formula	space group	case	method	remark	result	expt.
Si	No. 139	-	PBEsol+SOC	-	DOS near EF (about ±0.2 eV) 0.404 states/eV per atom	-
MoWNbTa	No. 216	under uniaxial strain of +0.75% in the [001] direction	DFT-HSE06	-	DOS near EF (about ±0.2 eV) 0.596 states/eV per atom; mean Fermi velocity ⟨vF⟩ 7.810 10⁵ m/s; energy relative to the unstrained structure 0.514 meV per atom; uniaxial stress (+ tensile, − compressive) 1.452 GPa	-
ZnFeTi4	No. 123	-	DFT-r2SCAN	-	DOS near EF (about ±0.2 eV) 0.611 states/eV per atom	-
Zr3Ga3Al2	Pmmm	+1.5% biaxial strain in the (100) plane	DFT-PBEsol	-	DOS near EF (about ±0.2 eV) 0.496 states/eV per atom; energy relative to the unstrained structure 4.053 meV per atom; mean biaxial stress (tension positive) 2.331 GPa	-
In5N3P2	No. 160	-	BEEF-vdW	-	DOS near EF (about ±0.2 eV) 0.076 states/eV per atom	-
Al5CoIr4	No. 123	under biaxial strain of -1.2% in the (001) plane	MS2	-	DOS near EF (about ±0.2 eV) 0.193 states/eV per atom; electron spin polarization in an energy window around EF 40.30 %; maximum local spin moment 0.922 Bohr magnetons	-
V3In	Cmcm	-	DFT-PBEsol	-	DOS near EF (about ±0.2 eV) 0.830 states/eV per atom; G_Hill 61.55 GPa; aggregate Young's modulus Y (VRH) 161.7 GPa; Voigt-Reuss-Hill Poisson ratio ν_VRH 0.314; aggregate compressional wave velocity VP 5.517 km/s; polycrystalline transverse sound velocity 2.874 km/s	-
CrVO2	No. 166	-	DFT-r2SCAN	not the ground state; doubtful: it relaxed to a cell whose proportions differ from the given one's by over 8%	DOS near EF (about ±0.2 eV) 0.384 states/eV per atom; mean Fermi velocity ⟨vF⟩ 2.729 10⁵ m/s; electron spin polarization in an energy window around EF 31.56 %; maximum local spin moment 3.659 Bohr magnetons	-
PbGe3C2	No. 156	under biaxial strain of -0.75% in the (11-20) plane	DFT-HSE06	-	DOS near EF (about ±0.2 eV) 0.084 states/eV per atom	-
Cu7Si2	No. 164	-	DFT-r2SCAN	-	DOS near EF (about ±0.2 eV) 0.230 states/eV per atom	-
Al4Pd2CaSrSi2	No. 5	under biaxial strain of +2.4% in the (100) plane	HSE03+SOC	-	DOS near EF (about ±0.2 eV) 0.239 states/eV per atom	-
Ga3Al2PSb4	R3m	-2.4% uniaxial strain along [11-20]	DFT-PBEsol	-	DOS near EF (about ±0.2 eV) 0.028 states/eV per atom; energy relative to the unstrained structure 4.068 meV per atom; uniaxial stress (+ tensile, − compressive) -2.012 GPa	-
WPd2NiGe2	P-4m2	at 12 GPa	WC	-	DOS near EF (about ±0.2 eV) 0.986 states/eV per atom	-
ScZr4In	Cmmm	-	DFT-r2SCAN	-	DOS near EF (about ±0.2 eV) 1.052 states/eV per atom	-
Sn2Co3Sb	No. 123	-	DFT-PBEsol	doubtful	DOS near EF (about ±0.2 eV) 1.119 states/eV per atom	-
Sn2In3Pd4	No. 12	-	DFT (LDA)	-	DOS near EF (about ±0.2 eV) 0.376 states/eV per atom	-
PtMoSe4	C2/m	-	r²SCAN+rVV10	-	DOS near EF (about ±0.2 eV) 0.508 states/eV per atom; G_Hill 27.00 GPa; aggregate Young's modulus Y (VRH) 68.16 GPa; Voigt-Reuss-Hill Poisson ratio ν_VRH 0.262	-
Fe3Ge	Pm-3m	spins 120° order	DFT (LDA)	-	DOS near EF (about ±0.2 eV) 1.944 states/eV per atom; mean Fermi velocity ⟨vF⟩ 1.079 10⁵ m/s; maximum local spin moment 1.639 Bohr magnetons; ΔE vs. the FM-start solution 195.3 meV per Fe atom	Fe3Ge (Pm-3m): ordered moment 2.2 μB (for Fe, by magnetisation measurements)
Ca2Ir4InGe3	P-4m2	-	BLYP	-	DOS near EF (about ±0.2 eV) 0.437 states/eV per atom	-
AuPTe2	No. 6	-	PBEsol+D3(BJ)	-	DOS near EF (about ±0.2 eV) 0.368 states/eV per atom; mean Fermi velocity ⟨vF⟩ 5.158 10⁵ m/s	-
A15 V3Au	Pm-3n	-	DFT-HSE06	-	DOS near EF (about ±0.2 eV) 0.946 states/eV per atom; G_Hill 108.4 GPa; aggregate Young's modulus Y (VRH) 278.1 GPa; C11 439.2 GPa; C12 100.5 GPa; C44 79.76 GPa	-
ScTe	No. 194	(10-10)-plane biaxial strain: +1.5%, cell clamped out of plane	optB88-vdW	-	DOS near EF (about ±0.2 eV) 0.673 states/eV per atom; energy relative to the unstrained structure 5.917 meV per atom; mean biaxial stress (tension positive) 2.187 GPa	-
AlW5	No. 12	-	BEEF-vdW	-	DOS near EF (about ±0.2 eV) 0.558 states/eV per atom	-
Co3CrTe4	No. 215	-	DFT-r2SCAN	-	DOS near EF (about ±0.2 eV) 0.717 states/eV per atom; electron spin polarization in an energy window around EF 2.34 %; maximum local spin moment 3.163 Bohr magnetons	-
Al3V4	No. 139	-	DFT-r2SCAN	-	DOS near EF (about ±0.2 eV) 0.542 states/eV per atom	-
ZnSnPbTe3	No. 107	-	r²SCAN+SOC	-	DOS near EF (about ±0.2 eV) 0.140 states/eV per atom	-
Sn4C2TeSe	No. 187	-	DFT-HSE06	-	DOS near EF (about ±0.2 eV) 0.308 states/eV per atom	-
InNiPtMg	No. 216	under uniaxial strain of +1% in the [111] direction	PBEsol+SOC	-	DOS near EF (about ±0.2 eV) 0.519 states/eV per atom; mean Fermi velocity ⟨vF⟩ 6.456 10⁵ m/s	-
CuCo3TiTa	No. 160	under uniaxial strain of +1.6% in the [0001] direction	HISS+SOC	-	DOS near EF (about ±0.2 eV) 0.555 states/eV per atom; energy relative to the unstrained structure 2.941 meV per atom; uniaxial stress (+ tensile, − compressive) 4.644 GPa	-
HfTi2NiSi4	Pm	-	DFT-PBEsol	-	DOS near EF (about ±0.2 eV) 0.546 states/eV per atom	-
HgI	F-43m	at 0.5 GPa	DFT (LDA)	-	DOS near EF (about ±0.2 eV) 0.769 states/eV per atom; mean Fermi velocity ⟨vF⟩ 3.842 10⁵ m/s	-
Ni2Ta	No. 227	-	DFT-HSE06	-	DOS near EF (about ±0.2 eV) 1.187 states/eV per atom; G_Hill 69.87 GPa; aggregate Young's modulus Y (VRH) 191.2 GPa; C11 298.5 GPa; C12 213.2 GPa; C44 97.30 GPa	-